trigonal magnesium dibromide (#164)
functional: vdW-DF3-opt2
volume: 26.4 Å³/atom

CrSi (P213)
functional: r2SCAN+rVV10
lattice constant a: 4.610 Å
expt.: a = 4.62 Å (B20 (FeSi type))

monoclinic tungsten(IV) oxide (#14)
functional: r2SCAN+rVV10
spin moment of W: 0.00 μB

orthorhombic elemental iodine
functional: BEEF-vdW
longitudinal speed of sound: 1.66 km/s
transverse speed of sound: 0.982 km/s
Debye temperature: 76.4 K
expt.: Debye temperature 109 K (calorimetric)

Ruddlesden–Popper Ti2Sr3O7 (#139)
functional: DFT-HSE06
volume: 12.8 Å³/atom
expt.: volume 12.92 Å³/atom (diffraction)

Cs2Sb (Pnma), on the r2SCAN+rVV10 structure
functional: G0W0 from r2SCAN
computed least direct gap: 1.32 eV

Td-tungsten(IV) telluride
functional: HSE06+D3
magnetic moment: 0.00 μB/atom

hexagonal cadmium monosulfide
functional: r2SCAN+D4
elastic constant C33: 93.8 GPa
elastic constant C44: 14.4 GPa
elastic constant C66: 15.7 GPa
expt.: C33 94.8 GPa (wurtzite), C44 14.58 GPa (B4 (α-ZnS type), 300 K), C66 16 GPa (wurtzite, single crystal, isothermal, static bending and torsion)

orthorhombic sodium nitrite (#44)
functional: BLYP
formation energy: -0.86 eV/atom
expt.: formation enthalpy -86.6 kcal/mol (298 K)

cubic lithium hydride (#225)
functional: MACE-MPA-0 (a learned potential that was trained on PBE), at its own relaxed structure and not DFT's
formation energy: -0.41 eV/atom
expt.: formation enthalpy -90 kJ/mol (rock salt, 298 K)

red bronze Mo3KO9 (#12)
functional: LAK
formation energy: -2.24 eV/atom

half-Heusler titanium cobalt antimonide (#216)
functional: BEEF-vdW
bulk modulus: 137 GPa

orthorhombic In2Ba2Se5 (#61), at the r2SCAN+rVV10 geometry
functional: GLLB-SC
computed band gap: 2.78 eV

zirconium tin carbide MAX phase (#194)
functional: vdW-DF3-opt2
lattice constant a: 3.364 Å
lattice constant c: 14.569 Å
expt.: a = 3.358, c = 14.57 Å (211 MAX phase)

PrAlO3 (R-3c)
functional: vdW-DF2
lattice constant a: 5.478 Å
lattice constant c: 13.280 Å
expt.: a = 5.334, c = 12.984 Å (neutron powder diffraction)

Ti2GaN (P63/mmc)
functional: rVV10
volume: 13.3 Å³/atom